Formula & Space group & System & Method & Remark & Result & observed \\
\hline
C54-Si2Ti(001) surface & - & 12.8 Å thick film & PW91 & doubtful: it includes the strain energy of another functional's geometry & E_surf 1.81 J/m2 & - \\
HfGeSiN4 & Cc & - & GGA-PBEsol & - & CBM effective mass 0.35 m_0 & - \\
Pb2ZrTiO6 & Pmm2 & Sb substituting for Pb, 1 in 8 & GGA-PBEsol & - & substitution energy 1.51 eV & - \\
CdMg2O6Zn3(10-10) surface & P31m & 9.9 Å thick film & DFT-LDA & - & ionisation energy 5.84 eV & - \\
hcp Ag & P63/mmc & (0001) surface, 12.0 Å film & PET-OMat-S (machine-learned potential) & - & E_surf 0.69 J/m2 & Ag (Fm-3m): mean surface energy = 1.14 J/m² (crystal-vapour) \\
Nb4C5 & I4/m & - & GGA-PBE & - & D(E) averaged from about 0.4 eV below to about 0.4 eV above EF 0.404 states/eV per atom & - \\
ordered SnS1.5Se0.5 & Imm2 & phosphorus on the sulfur site (site 3 of 3), on 1 of 12 sublattice sites & PBE+D3(BJ) & - & total magnetic moment per cell 1 μ_B; maximum spin magnetic moment on a single atom 0.239 μ_B & - \\
AsPTe3 & C2/m & nanosheet, 3-layer & optB86b-vdW & - & ionisation energy 4.62 eV & - \\
Al5P3As2 & R3m & (11-20) surface, 7.9 Å film & rSCAN & - & ionisation energy 5.91 eV & - \\
ordered Ge0.1Si0.9 & R3m & neutral silicon vacancy (site 1 of 9), 30-atom supercell, Si-rich conditions & PET-OMAD-S (machine-learned potential) & doubtful: this method may have relaxed the cell to another structure than the given one & formation energy 3.20 eV & - \\
thortveitite-type As2Mg2O7 & - & - & GGA-PBE & - & unit cell dimension a 6.647 angstrom; b lattice parameter 8.656 angstrom; unit cell dimension c 4.830 angstrom; ρ 3.817 g cm⁻³; average nearest-neighbor distance ⟨dNN⟩ 1.768 angstrom; lattice angle β of the conventional cell 103.6 deg & a = 6.567, b = 8.524, c = 4.739 Å (X-ray diffraction, on the paper's own axes), density = 4.004 g/cm³ (thortveitite type, X-ray density) \\
ordered Sn0.25Si0.75O2 & Cmmm & neutral oxygen vacancy (next to 1 O, 2 Si and 1 Sn), supercell size: 24 atoms & PBE0@PBE & - & calculated widest band gap in the vicinity of the Fermi level 4.959 eV; calculated E_gap (HOMO-LUMO) 4.959 eV & - \\